First-principles data

[DFT-PBEsol] MnB2 in P6/mmm, at a pressure of 20 GPa: net magnetic moment μ = 0.00 μB per atom [measured: MnB2 (AlB2 type, P6/mmm) at ambient pressure: saturation moment per atom = 0.0633 μB]
[DFT-PBE] Mn5Ir7B3 in P2/m: net magnetic moment μ = 0.00 μB per atom
[DFT (LDA)] HfVTe4, 2D form: net magnetic moment μ = 0.23 μB per atom
[SCAN] LiNbO3-type GaFeO3 (remark: not the ground state): net magnetic moment μ = 1.00 μB per atom [measured: GaFeO3 (orthorhombic Pc2_1n, Pna21): saturation moment per atom = 0.09 μB (ceramic, 5 K, vibrating sample magnetometry)]
[DFT-PBEsol] BaCo2Bi2O in P4/mmm: net magnetic moment μ = 0.55 μB per atom
[DFT-PBEsol] Co4GaGe3 in R3, under biaxial strain of -2% in the (11-20) plane: net magnetic moment μ = 0.12 μB per atom
[WC] FeCo2CSn in P4/mmm, under biaxial strain of +1.5% in the (001) plane: net magnetic moment μ = 0.37 μB per atom
[DFT (LDA)] CoAl in R-3m, spins alternating (10-11) planes: net magnetic moment μ = 0.00 μB per atom